Simulation summary

Within r²SCAN+rVV10, CaCN2 (R-3m) is found to have a volume of 14.3 Å³/atom. As measured, it has a volume of 14.54 Å³/atom (diffraction). Within r2SCAN, PbGaI₅ (P4/n) is found to have a volume of 44.8 Å³/atom. Within r²SCAN+rVV10, SrZrV2O8 (C2/m) is found to have a volume of 15.1 Å³/atom. ScNbN₂ (R3̄m) was studied in r2SCAN, where its volume equals 10.8 Å³/atom. Be(OH)F (P2₁2₁2₁) was studied in r²SCAN+rVV10, where its volume equals 8.3 Å³/atom. Within r²SCAN+rVV10, Li3SbTe8 (I4/mmm) is found to have a volume of 28.2 Å³/atom. Within r2SCAN, ScAlSi (Cmcm) is found to have a volume of 17.2 Å³/atom. Within r2SCAN, Li₂ZrS₃ (C2/c) is found to have a volume of 17.9 Å³/atom. Within r2SCAN, LiZn2GaO4 (Pc) is found to have a volume of 11.2 Å³/atom. Li2PtH2 (Immm) was studied in r2SCAN, where its volume equals 9.9 Å³/atom. Within r2SCAN, LiPd₃H₂ (Cmmm) is found to have a volume of 10.6 Å³/atom. Ca₃Cu₂Al₂As₄ (R3̄m) was studied in r²SCAN+rVV10, where its volume equals 21.3 Å³/atom. Within r2SCAN, SrMg4Si (Cmcm) is found to have a volume of 24.4 Å³/atom. EuBN (Cmcm) was studied in r2SCAN, where its volume equals 13.2 Å³/atom. Ti₂Ta₄ZnGe (P4/mmm) was studied in r2SCAN, where its volume equals 16.7 Å³/atom. Within r²SCAN+rVV10, ordered CuTe₀.₇₅Se₀.₂₅ (Pmm2) is found to have a volume of 21.6 Å³/atom.